First-principles data

Within HSE06, La6PtN4 in Cmcm, no. 63 is found to have a calculated energy band gap of 0.00 eV.
RbAuI2 in R-3m, no. 166 was studied in HSE06, where its calculated energy band gap equals 4.16 eV.
Within r2SCAN, Sc4Ag3In in R-3m, no. 166 is found to have a calculated energy band gap of 0.00 eV.
CuZnAuO4 in Imma, no. 74 was studied in r²SCAN+U, where its calculated energy band gap equals 0.23 eV.
InNpI6 in C2 was studied in r²SCAN+rVV10, where its calculated energy band gap equals 0.99 eV.
Within HSE06, ZnMnHfS4 in Imma, no. 74 is found to have a calculated energy band gap of 0.60 eV.
Within HSE06, rocksalt HgTe is found to have a calculated energy band gap of 0.00 eV. In the lab, HgTe (F-43m) shows a band gap of 0 eV (a semimetal, at an unstated temperature).
Pb3WO6 in P21/c, no. 14 was studied in r²SCAN+rVV10, where its calculated energy band gap equals 2.36 eV.
Within r²SCAN+rVV10, K2Cu2NpSe4 in C2/m, no. 12 is found to have a calculated energy band gap of 0.44 eV.
Within HSE06, NaMg4(AsO4)3 in I-42d, no. 122 is found to have a calculated energy band gap of 5.61 eV.
Within HSE06, C8H4Br6 in C2/c, no. 15 is found to have a calculated energy band gap of 4.01 eV.
Tl3AgCr4O14 in C2/c was studied in HSE06, where its calculated energy band gap equals 2.85 eV.
Within r2SCAN, Mg2MnRh5B2 in P4/mbm, no. 127 is found to have a calculated energy band gap of 0.00 eV.
Cs2BeO2 in P21/c, no. 14 was studied in HSE06, where its calculated energy band gap equals 4.13 eV.
Within HSE06, CsInVCl6 in P312, no. 149 is found to have a calculated energy band gap of 2.95 eV.
La2Au3Zn5 in Ibam was studied in r2SCAN, where its calculated energy band gap equals 0.00 eV.
Within HSE06, Al2TeO6 in P321, no. 150 is found to have a calculated energy band gap of 5.07 eV.
Hf2Te3 in R-3 was studied in HSE06, where its calculated energy band gap equals 0.00 eV.
Within HSE06, CsCu2PdCl8 in C2/m, no. 12 is found to have a calculated energy band gap of 0.51 eV.
La2WC3 in Cmce, no. 64 was studied in r2SCAN, where its calculated energy band gap equals 0.29 eV.
Within HSE06, EuSb2O4Cl in P4/mmm, no. 123 is found to have a calculated energy band gap of 1.65 eV.
TaV2C in Cmcm was studied in r2SCAN, where its calculated energy band gap equals 0.00 eV.
LiH2I in Cmcm, no. 63 was studied in HSE06, where its calculated energy band gap equals 6.08 eV.
Within HSE06, CoIn(BO3)2 in R-3 is found to have a calculated energy band gap of 4.34 eV.
ordered Cd0.5Zn0.5Se in P-4m2, no. 115 was studied in GW (G0W0 from r²SCAN), where its calculated energy band gap equals 2.12 eV. When Cd0.5Zn0.5Se (alloy, F-43m) is measured, the band gap is 2.1 eV (experimental value quoted from Adachi's 2009 compilation).
CaTi2S4 in P-1 was studied in HSE06, where its calculated energy band gap equals 1.05 eV.
Within HSE06, C36H12F4N4 in P-1, no. 2 is found to have a calculated energy band gap of 0.77 eV.
Ag4Cl5 in P-1, no. 2 was studied in r²SCAN+rVV10, where its calculated energy band gap equals 0.00 eV.
Within r2SCAN, RbNa4Cu3F12 in Im-3, no. 204 is found to have a calculated energy band gap of 0.00 eV.
Within r²SCAN+rVV10, Cs6TlAs3 in P21/m is found to have a calculated energy band gap of 1.00 eV.
Within HSE06, BaCdCl4 in P4/nbm, no. 125 is found to have a calculated energy band gap of 5.45 eV.
CaY3Ir in P21/m, no. 11 was studied in r2SCAN, where its calculated energy band gap equals 0.00 eV.